First-principles data

We ran OFR2 on ordered Ta0.5Nb0.5Te in P-62m, hexagonal and found that its D(E) averaged from about 0.4 eV below to about 0.4 eV above EF is 0.681 states/eV per atom and its energy of mixing ΔE_mix (reference states: NbTe and TaTe, both in space group P-6m2) is -5.040 meV/atom. When PdTe2 in Pnnm (on the lattice of NiTe2) is calculated with optB88-vdW, the frequency of the lowest Γ-point optical mode (negative values denote imaginary frequencies) is 18.99 cm-1. When Sc2Zr2FeRuCo2 in I4mm, tetragonal (+1.2% biaxial strain in the (001) plane) is calculated with r2SCAN, the lattice parameter a is 4.546 Å, the c-axis lattice parameter is 12.48 Å, the crystallographic density Dx is 7.048 g/cc, the average nearest-neighbor distance is 2.740 Å, the shortest Sc nearest-neighbour distance is 2.765 Å and the longest Sc–neighbour distance in the first coordination sphere is 3.214 Å. We ran HSE06 on InGa2Al3As6 in P3m1 and found that its calculated energy gap is 1.36 eV. When GaB4N3P2 in Imm2, orthorhombic is calculated with PBEsol, the bulk elastic modulus is 206 GPa. We ran HSE06 on TaW3Mo4 in Pmm2 and found that its calculated energy gap is 0.00 eV. When A15 Ta3Au in Pm-3n, cubic is calculated with PBEsol (remark: without LO-TO splitting), the ω_max(Γ) is 209 cm-1. We ran HSE06 on In2Ga2PSbN2 in Pm, monoclinic and found that its volume is 19.2 Å³/atom. We ran LDA on K2O in P42/mnm, tetragonal and found that its calculated energy gap is 0.61 eV. We ran PBEsol on CaPdPtGa2 in I-4m2, tetragonal (on the lattice of CaPdCuGa2) and found that its ρλ along the c-axis is 15.07 10⁻¹⁶ Ω m². When ScAlO3 in P21/m, monoclinic (-3% biaxial strain in the (100) plane) is calculated with MACE-MPA-0 (machine-learned potential), the strain energy is 17.14 meV/atom and the mean in-plane normal stress in the tension-positive convention is -7.644 GPa. We ran r2SCAN+rVV10 on L12 TiPd3 in Pm-3m and found that its volume is 14.6 Å³/atom. As measured, it has a volume of 13.94 Å³/atom (diffraction).